| Formula | Space group | System | Functional | Result | experiment |
|---|---|---|---|---|---|
| C2F6Hg2O6Se2 | P-1 | at 1.5 GPa | LDA | theoretical direct gap E_g,dir 3.073 eV | - |
| Ag2MgSiS2Se2 | C2 | - | HSE06 | theoretical direct gap E_g,dir 2.298 eV | - |
| TiSiO4 | I-4m2 | - | sX-LDA | theoretical direct gap E_g,dir 4.082 eV | - |
| Ba2BiTaO6 | C2/m | uniaxial [010] strain of -4.5%, laterally clamped | HSE06 | theoretical direct gap E_g,dir 3.280 eV; stress along the uniaxial loading direction (positive for tension) -11.12 GPa | Ba2BiTaO6 (R-3): band gap 3.2 eV (film, 40 nm, optical absorption) |
| half-Heusler YNiSb | - | - | MS2 | theoretical direct gap E_g,dir 1.294 eV | - |
| TlC4O2F2 | P-1 | +1.5% uniaxial deformation along [010] | mBEEF | theoretical direct gap E_g,dir 3.311 eV | - |
| CdSbTe2Cl | C2/m | - | HSE06 | theoretical direct gap E_g,dir 1.411 eV; polycrystalline shear modulus in the Voigt-Reuss-Hill approximation 11.15 GPa; Hill-averaged Young's modulus 28.30 GPa; Hill-averaged Poisson ratio 0.269; polycrystalline longitudinal sound velocity 2.559 km s⁻¹; aggregate shear-wave velocity V_S 1.438 km s⁻¹ | - |
| SnTe | Pnma | - | r2SCAN+rVV10 | theoretical direct gap E_g,dir 0.754 eV | SnTe (Fm-3m): band gap 0.18 eV |